First-principles data

GLLB-SC run on Be2Zn2S3Se (P3m1) finished: theoretical direct band gap = 3.368 eV
PBEsol run on Mg5ZnS6 (C2/m) finished: theoretical direct band gap = 2.153 eV
HSEsol run on Hf2SnSiO8 (I-4m2) finished: theoretical direct band gap = 5.233 eV
HSE06@PBE run on corundum-type In2O3 finished: theoretical direct band gap = 2.456 eV; vs experiment: In2O3 (cubic, Ia-3): band gap = 2.8 eV
GW (G0W0@PBE) run on zinc-blende AlN, +1.5% uniaxial strain along [111] finished: theoretical direct band gap = 5.419 eV; vs experiment: AlN (F-43m): smallest direct gap = 5.93 eV (film, spectroscopic ellipsometry)
HSE06@PBE run on In3Ga2BN6 (P3m1), at 5 GPa finished: theoretical direct band gap = 1.249 eV
r²SCAN+rVV10 run on BiScAl2O6 (I-42m) finished: theoretical direct band gap = 3.183 eV
r2SCAN run on greenockite (CdS) finished: theoretical direct band gap = 1.601 eV; vs experiment: band gap = 2.42 eV (bulk)
PBE0@PBE run on Ga3Al5As8 (P3m1), +2.4% biaxial strain in the (11-20) plane finished: theoretical direct band gap = 2.001 eV
rev-vdW-DF2 run on WMoSe3Te (P3m1) finished: theoretical direct band gap = 0.922 eV
HSEsol run on MoCrO5S (Pm) finished: theoretical direct band gap = 2.218 eV
PBEsol run on Ga5AlAs6 (P3m1) finished: theoretical direct band gap = 0.566 eV